When ZnO is calculated with r²SCANh, the static dielectric constant κ is 8. In experiments on it, the static permittivity is 8.84.
We ran HSE06+D3 on CaTe2O5 (space group P2_1/c) and found that its static dielectric constant κ is 12. When CaTe2O5 (phase not stated) is measured, the static permittivity is 19.3 (ceramic, at 10 GHz).
We ran DFT-LDA on NaBrO3 (space group P213) and found that its static dielectric constant κ is 7. In the lab, it shows a static permittivity of 5.7 (298 K, unclamped, at 1 kHz).
When alpha-GeSe (space group Pnma) is calculated with BLYP (remark: it relaxed far from the starting structure), the static dielectric constant κ is 6.
We ran PBE0 on zinc-blende CuCl and found that its static dielectric constant κ is 7. Experimentally, it has a static permittivity of 8.3 (cubic, -43m, clamped).
When layered perovskite Sr2TiO4 is calculated with GGA-PBEsol, the static dielectric constant κ is 64. In experiments on it, the static permittivity is 50.
We ran r2SCAN meta-GGA on tetragonal SrWO4 and found that its static dielectric constant κ is 9. As measured, SrWO4 (I41/a) has a static permittivity of 7.9 (ceramic, microwave frequency).
When fluorite-type SrCl2 (space group Fm-3m) is calculated with r²SCAN+D4, the static dielectric constant κ is 7. Measurements on it find a static permittivity of 9.19 (298 K).
We ran r2SCAN meta-GGA on monoclinic double perovskite Sr2YNbO6 and found that its static dielectric constant κ is 30. As measured, it has a static permittivity of 32 (ceramic, microwave frequency).
When BaZnF4 (space group Cmc2_1) is calculated with revPBE+D3, the static dielectric constant κ is 14.
We ran HSE06+D3 on LiAl(PO4)(OH) (space group P-1) and found that its static dielectric constant κ is 7.
When rock-salt MgS (space group Fm-3m) is calculated with revPBE+D3, the static dielectric constant κ is 13. In the lab, it shows a static permittivity of 11 (rock salt).
We ran RPBE on yttrium iron garnet (Y3Fe5O12) and found that its static dielectric constant κ is 30. As measured, it has a static permittivity of 15 (garnet, ceramic).
We ran HSE06+D3 on scheelite-type SrMoO4 (space group I41/a) and found that its static dielectric constant κ is 9. When it is measured, the static permittivity is 9.49 (ceramic, microwave frequency).
We ran r²SCAN+U, with HSE06's ε∞ on cochromite (CoCr2O4) and found that its static dielectric constant κ is 10.
When AlAs is calculated with GGA-PBE, the static dielectric constant κ is 12. In experiments on it, the static permittivity is 10.06 (300 K, derived from the measured refractive index).